Calculated properties

compound	space group	case	method	remark	result	observed
BeCdSnO$_{4}$	#82	-	GW (G0W0@r2SCAN)	-	calculated smallest direct gap 3.576 eV	-
ordered Al$_{0.25}$In$_{0.5}$Ga$_{0.25}$P$_{0.75}$Sb$_{0.25}$	#6	+0.8% biaxial strain in the (001) plane	HSE06 hybrid DFT	-	calculated smallest direct gap 1.096 eV; energy relative to the unstrained cell 1.499 meV/atom; mean in-plane stress, positive in tension 1.186 GPa	-
cyanogen	#61	-1% biaxial strain in the (001) plane	r2SCAN+D3(BJ)	-	calculated smallest direct gap 4.854 eV	-
Na2H16SO12	P-1	+1.5% biaxial strain in the (001) plane	HSE06+D3	-	calculated smallest direct gap 7.086 eV	-
Cs$_{3}$Cl$_{2}$Br	#187	-0.8% uniaxial strain along [0001]	HSE06@PBE	-	calculated smallest direct gap 5.737 eV	-
ordered PbS$_{0.25}$Te$_{0.75}$	#166	-3% biaxial strain in the (0001) plane	SCAN	-	calculated smallest direct gap 0.564 eV	-
NaCd2InSe4	I-42m	on the lattice of AgCd2InSe4	HSE06 hybrid DFT	-	calculated smallest direct gap 2.055 eV	-
CdGeP2	P-4m2	-	r2SCAN0	doubtful	calculated smallest direct gap 1.271 eV	CdGeP2 (I-42d): band gap = 1.8 eV (0 K)
ordered Hf$_{0.25}$Ti$_{0.75}$O$_{2}$	#71	-	HSE06 hybrid DFT	-	calculated smallest direct gap 3.791 eV	-
4H-tin disulfide	-	at 4 GPa	HSE06+D3(BJ)	-	calculated smallest direct gap 2.248 eV; median energy of the optical transitions 6.550 eV	SnS2 (CdI2 type (C6), P-3m1) at ambient pressure: smallest direct gap = 2.88 eV (direct transition, optical absorption)
CuScTe$_{2}$	#6	on the lattice of CuAlTe2	HSE06+D3(BJ)	-	calculated smallest direct gap 2.147 eV	-
X2-yttrium orthosilicate	-	-	HSE06 hybrid DFT	-	calculated smallest direct gap 6.516 eV	optical gap = 6.69 eV (8 K)
C$_{14}$H$_{14}$N$_{4}$O$_{4}$	#2	+1.5% biaxial strain in the (100) plane	r2SCAN+D3(BJ)	-	calculated smallest direct gap 1.970 eV	-
KZn₄As₃	P4/mmm	-	TPSS	doubtful: the gap is so narrow that the bands may be crossed or inverted	calculated smallest direct gap 0.112 eV	-
C18H12P4	P-1	-	r2SCAN0	-	calculated smallest direct gap 2.175 eV	-
PbCaSn2O6	P4/mmm	-	HSE06 hybrid DFT	-	calculated smallest direct gap 3.451 eV	-